Task: estimate the optB88-vdW result for thallium indium disulfide (space group I4/mcm, #140) (on the lattice of TlInSe2) (remark: without LO-TO splitting).
Answer: highest optical phonon frequency at Γ 302 cm-1

Task: estimate the HSE06@PBE result for CdI2-type hafnium diselenide (+1.6% uniaxial strain along [11-20], other dimensions held).
Answer: calculated smallest direct gap 2.227 eV
Measurements on unstrained HfSe2 (1T, P-3m1) find a smallest direct gap of 2.02 eV (reflectivity).

Task: estimate the DFT-PBE result for IrNi3Ge2Si2 (space group Pm) (+2% biaxial strain in the (001) plane).
Answer: electronic density of states near the Fermi level (within about 0.2 eV) 0.310 states/eV per atom, elastic strain energy 7.923 meV/atom and mean in-plane stress σ_∥ (positive = tensile) 4.564 GPa

Q: What does DFT (LDA) give for ZnSn (space group Pbca)?
A: The electronic density of states near the Fermi level (within about 0.4 eV) is 0.298 states/eV per atom.

Q: What does PET-MAD-S 1.6 (machine-learned potential) give for HfTa2NbC4 (space group Cm) (-2.25% biaxial strain in the (001) plane)?
A: The elastic strain energy is 19.58 meV/atom and the mean in-plane stress σ_∥ (positive = tensile) is -12.59 GPa.

Q: What does MACE-MPA-0 (machine-learned potential) give for La2ScAlO6 (space group I4/m) (+3% biaxial strain in the (001) plane)?
A: The volume is 12.7 Å³ per atom.

Task: estimate the MACE-MPA-0 (machine-learned potential) result for NaLaZr₂O₆ (space group P4/mmm, #123).
Answer: volume 14.4 Å³ per atom

Task: estimate the SevenNet-l3i5 (machine-learned potential) result for PbZnS₂ (space group R3̄m, #166).
Answer: C11 65.33 GPa, C12 80.09 GPa, C13 48.88 GPa, C33 116.6 GPa and C44 15.98 GPa

Q: What does DFT-HSE06 give for cubic K2SnCl6 (space group Fm-3m) (+1.5% biaxial strain in the (001) plane)?
A: The calculated electronic band gap is 3.76 eV.

Task: estimate the HSE06@PBE result for GeSiN2O (space group Cm) (-1.5% uniaxial strain along [100], other dimensions held).
Answer: calculated smallest direct gap 5.005 eV

Task: estimate the rev-vdW-DF2 result for W₄Se₃Te₅ (space group Pm, #6).
Answer: volume 24.7 Å³ per atom

Q: What does DFT-PBE give for CsAsF6 (space group R-3) (remark: doubtful)?
A: The volume is 19.7 Å³ per atom.

Q: What does DFT-PBEsol give for Cs₂LiGaH₄F₂ (space group C2/m, #12) (-2% uniaxial strain along [001])?
A: The static dielectric constant is 8.8.

Q: What does rigid-ion Morse (force field) give for Sn₂SiGeO₈ (space group Pmmm, #47) (+1% uniaxial strain along [100])?
A: The volume is 10.5 Å³ per atom.

Q: What does GW (G0W0 from PBE) give for SnSi₇ (space group I4̄2m, #121)?
A: The calculated electronic band gap is 0.92 eV.

Task: estimate the DFT-HSE06 result for In₂GaAs₃ (space group P3m1, #156).
Answer: calculated smallest direct gap 0.392 eV